formula, space group, case, experiment, theory, remark, result
rhombohedral Cd3PbS4, R3m, -, -, LDA, -, hole effective mass mh* harmonically averaged over directions 0.950 m_0
Al2AsSbO8, P222, on the lattice of Al2AsPO8, -, PBE+D3(BJ), -, hole effective mass mh* harmonically averaged over directions 3.663 m_0
cubic BiTiBaKO6, F-43m, P = 12 GPa, -, PBE+U, doubtful, hole effective mass mh* harmonically averaged over directions 1.205 m_0
tetragonal AlScO3, I4/mcm, -, -, PBE, doubtful, hole effective mass mh* harmonically averaged over directions 1.102 m_0
tetragonal Sc2AsPO8, I-4m2, +3% strain applied along the [100] axis, -, PBE, -, hole effective mass mh* harmonically averaged over directions 3.129 m_0; E_strained − E_unstrained 5.319 meV atom⁻¹; stress along the uniaxial loading direction (positive for tension) 4.876 GPa
monoclinic ordered Ba0.5Sr0.5TiO3, Pm, "(001) biaxial strain, ε = +1.2%", -, PBEsol, doubtful, hole effective mass mh* harmonically averaged over directions 1.237 m_0
tetragonal SrKCl3, P4/mbm, -, -, r2SCAN, doubtful, hole effective mass mh* harmonically averaged over directions 2.019 m_0
monoclinic TaPb2LaO6, C2/m, "(001) biaxial strain, ε = -2.4%", -, r2SCAN, doubtful, hole effective mass mh* harmonically averaged over directions 0.893 m_0; E_strained − E_unstrained 9.814 meV atom⁻¹
HfZrSnGeO8, Pm, -0.5% uniaxial strain along [001], -, PBEsol, -, hole effective mass mh* harmonically averaged over directions 1.727 m_0; E_strained − E_unstrained 0.149 meV atom⁻¹; stress along the uniaxial loading direction (positive for tension) -0.692 GPa
Cd5SSe4, R3m, +3% biaxial strain in the (001) plane, -, PBEsol, -, hole effective mass mh* harmonically averaged over directions 0.397 m_0; E_strained − E_unstrained 12.55 meV atom⁻¹; mean in-plane stress (negative in compression) 2.520 GPa
monoclinic NbS2Cl2, C2/m, -3.6% strain applied along the [001] axis, -, PBE+D3(BJ), -, hole effective mass mh* harmonically averaged over directions 2.000 m_0; E_strained − E_unstrained 2.601 meV atom⁻¹; stress along the uniaxial loading direction (positive for tension) -1.021 GPa
cubic PbCsBr3, -, "biaxially strained by +1.5% in the (001) plane, cell otherwise fixed", "unstrained PbCsBr3 (Pnma): hole mass = 0.24 m_e (single crystal, angle-resolved photoelectron spectroscopy)", PBE, -, hole effective mass mh* harmonically averaged over directions 0.192 m_0; mean in-plane stress (negative in compression) 0.670 GPa